| crystal | space group | case | method | remark | result | observed |
|---|---|---|---|---|---|---|
| Ta2WMoO11 | R3m | sheet, 1 layer | rVV10 | - | ΔHf -2.52 eV/atom | - |
| Heusler FeCo2Ge | Fm-3m, #225 | rhodium substitutional on cobalt, on 1 of 16 sublattice sites | rMS-RPBEl | doubtful: the average over energy may be far from the value at the Fermi level itself, and can even change the other way | DOS within ~0.4 eV of EF 0.661 states/eV per atom; spin polarization P close to the Fermi level -51.29 % | - |
| tantalum tungsten molybdenum sulfide Ta2WMoS8 | Imm2, #44 | - | DFT (LDA) | - | DOS within ~0.4 eV of EF 0.349 states/eV per atom | - |
| molybdenum manganese gallium carbide MoMnGaC | P63mc, #186 | - | DFT (r2SCAN) | - | cell length a 2.991 Å; unit-cell edge length c 12.68 Å | - |
| RbSnInCl6 | P312 | (11-20) surface, 10.6 Å film | DFT (r2SCAN) | - | computed Eg 3.51 eV | - |
| Bi1 Ga1 O6 Te1 | P312, #149 | - | DFT-PBEsol | - | computed largest gap near EF 2.218 eV; computed HOMO-LUMO gap 2.218 eV | band gap = 3.49 eV (298 K, UV-vis diffuse reflectance) |
| zirconium tin telluride ZrSnTe4 | P2/m, #10 | sheet, 1-layer slab | rMS-RPBEl | doubtful: it includes the strain energy of another functional's geometry | ΔHf -0.51 eV/atom | - |
| intermetallic NiCu4Al5(101) slab | P4/mmm, #123 | 5.8 Å thick layer | r²SCAN+rVV10 | doubtful | DOS within ~0.2 eV of EF 0.414 states/eV per atom | - |